Task: estimate the PET-OMAD-S (machine-learned potential) result for rhombohedral ScPd₂Ga₄ (R-3m) (+1% uniaxial strain along [11-20]).
Answer: volume 16.4 Å³/atom

Task: estimate the DFT-PBEsol result for triclinic Ba₄Si₂N₄Br₂ICl (P1).
Answer: volume 27.0 Å³/atom

Task: estimate the r2SCAN+rVV10 result for Sn2HfSSe5 (P3m1).
Answer: volume 25.5 Å³/atom

Task: estimate the PET-OMat-S+D3(BJ) (machine-learned potential) result for C2N2O6S2 (C2/c) (at 6 GPa).
Answer: volume 10.7 Å³/atom

Q: What does DFT-PBEsol give for Sc2Fe9Ga (P4/mmm)?
A: The volume is 12.6 Å³/atom.

Task: estimate the DFT-PBEsol result for cubic LiTiCoSn (F-43m).
Answer: volume 13.7 Å³/atom

Task: estimate the MACE-MPA-0 (machine-learned potential) result for orthorhombic CuO (Cmce) (+0.5% uniaxial strain along [100]) (remark: doubtful: it relaxed to a cell whose proportions differ from the given one's by over 8%).
Answer: volume 11.2 Å³/atom
In the lab, unstrained CuO (C2/c) shows a volume of 10.13 Å³/atom (diffraction).

Q: What does SevenNet-l3i5 (machine-learned potential) give for Pb4SSe2Te (R3m) (R3m order with 30% unlike pairs)?
A: The volume is 30.6 Å³/atom.

Q: What does DFT-r2SCAN give for cubic HfTa (Pm-3m)?
A: The volume is 20.0 Å³/atom.

Q: What does MACE-MPA-0 (machine-learned potential) give for hexagonal FeNi₇ (P-6m2)?
A: The volume is 11.0 Å³/atom.

Task: estimate the DFT-r2SCAN result for Cd2Pb3Sn3S8 (Pmm2) (+0.5% uniaxial strain along [100]).
Answer: volume 24.4 Å³/atom

Task: estimate the DFT-PBEsol result for CuRhAl4 (Cmmm).
Answer: volume 14.1 Å³/atom

Q: What does PET-OMat-S+D3(BJ) (machine-learned potential) give for orthorhombic Ca₄BiTe₂Br (Cccm)?
A: The volume is 31.1 Å³/atom.

Q: What does rev-vdW-DF2 give for trigonal In₃Ga₅Se₅S₃ (P3m1)?
A: The volume is 25.5 Å³/atom.

Q: What does LAK give for VWFe (P4/nmm) (remark: doubtful)?
A: The volume is 14.5 Å³/atom.

Q: What does PET-MAD-S 1.6 (machine-learned potential) give for orthorhombic Ag₃PSe₄ (Pmn2₁)?
A: The volume is 24.3 Å³/atom.